First-principles data

formula & space group & system & functional & remark & result & experimental value \\
\hline
pyrite-type PtSb₂ & Pa3̄ & -0.75% biaxial strain in the (001) plane & mBEEF & - & calculated energy gap 0.00 eV & unstrained PtSb2 (Pa-3): band gap = 0.11 eV (single crystal, thermal gap, from intrinsic region 120-300 K, resistivity vs temperature) \\
C54 TiSi₂ & Fddd & +1.2% uniaxial strain along [001] & r²SCAN+rVV10 & doubtful & strain energy per atom 2.361 meV/atom & - \\
AlGaO₃ & R3̄ & - & WC & - & calculated energy gap 4.08 eV & AlGaO3 (alloy, R-3c): band gap = 6.45 eV (film, XPS energy-loss onset) \\
Zn₄Si & I4̄2m & - & SOGGA & doubtful: it includes the strain energy of another functional's geometry & ΔE_f 0.29 eV per atom & - \\